formula, symmetry, case, measured, functional, result
Cs2Sr2TiTa2O10, Fmm2, -, -, DFT-r2SCAN, density 6.58 g/cm³; energy above competing phases 2 meV/atom; cohesive energy 6.28 eV/atom
KBi2, P2_1/m, -, "KBi2 (Fd-3m): Debye temperature = 123.4 K (single crystal, calorimetric, low-temperature specific heat)", "r²SCAN+rVV10, from the elastic constants", longitudinal sound speed of a polycrystal 2.01 km/s; shear sound speed of a polycrystal 1.00 km/s; Debye temperature from the elastic constants 98 K
Pb2Pa2O7, Fd-3m, -, -, DFT-r2SCAN, density 8.79 g/cm³; energy above competing phases 79 meV/atom; cohesive energy 6.34 eV/atom
Be50C19N8, P-31m, -, -, DFT-r2SCAN, density 2.52 g/cm³; energy above competing phases 32 meV/atom; cohesive energy 5.33 eV/atom
Hg3Te2Br2, I2_13, -, band gap = 2.7 eV (cubic), DFT-HSE06, calculated least direct gap 2.66 eV
Pt2ZnAl, P2_1, -, -, r²SCAN+rVV10, net moment 0.00 μB/atom
Ba4La(BO3)3Te, C222_1, -, -, r²SCAN+rVV10, density 5.30 g/cm³; cohesive energy 6.35 eV/atom
Ti13N16, I-43m, face: (1 0 0), -, DFT-r2SCAN, mean surface energy of the equilibrium shape 1.32 J/m²; flatness of the equilibrium shape 1; elongation of the equilibrium shape 1; formation energy of a 5 nm particle -1.630 eV per atom
Ti2Nb3O7(PO4)3, P2/c, -, -, DFT-r2SCAN, bulk modulus 105 GPa
zirconium(IV) nitride, R-3m, -, "Zr3N4 (Pnma): Young's modulus = 171.5 GPa (film, mean of five paired hardness and modulus readings)", DFT-PBEsol, shear modulus 81 GPa; Young's modulus 217 GPa
CuMg2AlSe4, I-42m, -, -, DFT-PBEsol, volume 23.6 Å³/atom
Zr7Nb2N9, Fm-3m, -, -, DFT-r2SCAN, bulk modulus 274 GPa